First-principles data

Li2LaScO4 in I-4m2 by r²SCAN -> atomic volume 13 Å³ per atom
LiFe2AsO6 in R3 by r2SCAN+U -> atomic volume 10 Å³ per atom
Hf4Co2Cd2In3 in P2/m by r²SCAN -> atomic volume 20 Å³ per atom
beta-tridymite SiO2 in No. 194 by PBE -> atomic volume 17 Å³ per atom [measured: volume 15.23 Å³/atom (diffraction)]
Co2N in No. 58 by PBEsol -> atomic volume 9 Å³ per atom [measured: volume 9.52 Å³/atom (diffraction)]
NiMn2NbO6 in No. 1 by r²SCAN -> atomic volume 11 Å³ per atom
Pt3Hg2Zn in P4/mmm, no spin by r²SCAN -> atomic volume 16 Å³ per atom
KNiF2 in No. 123 by r²SCAN -> atomic volume 15 Å³ per atom
Ba4AuPbBi in No. 24 by PBE -> atomic volume 43 Å³ per atom
Mg3Mn3Fe10As8 in No. 99 by r²SCAN -> atomic volume 15 Å³ per atom
Ag2CdSiPo4 in I-4 by r2SCAN+rVV10 -> atomic volume 34 Å³ per atom
AuSnF6 in No. 2 by r²SCAN -> atomic volume 15 Å³ per atom
Li3CaSiN3 in C2/m by r²SCAN -> atomic volume 10 Å³ per atom
AgBO2 in No. 122 by r²SCAN -> atomic volume 9 Å³ per atom
Sr2FeMoO6 in No. 139 by r2SCAN+U -> atomic volume 12 Å³ per atom [measured: volume 12.28 Å³/atom (diffraction)]
Sr3Pd4Pt2Zn6 in No. 139 by r2SCAN+rVV10 -> atomic volume 19 Å³ per atom
Lu2InC in No. 194 by r²SCAN -> atomic volume 21 Å³ per atom
Y2WO6 in P-421m by PBE -> atomic volume 14 Å³ per atom [measured: Y2WO6 (P212121): volume 13.01 Å³/atom (diffraction)]
GdRhSnH2 in No. 194 by r²SCAN -> atomic volume 15 Å³ per atom
NaCa9 in P4/mmm by r²SCAN -> atomic volume 43 Å³ per atom
TaCoSi in No. 62 by r²SCAN -> atomic volume 13 Å³ per atom
Sr5Cd3 in No. 140 by r²SCAN -> atomic volume 39 Å³ per atom [measured: volume 39.42 Å³/atom (diffraction)]
Ba4Mn3N6 in No. 60 by r²SCAN -> atomic volume 17 Å³ per atom
Ho4OsZn3 in P4/mmm by r²SCAN -> atomic volume 21 Å³ per atom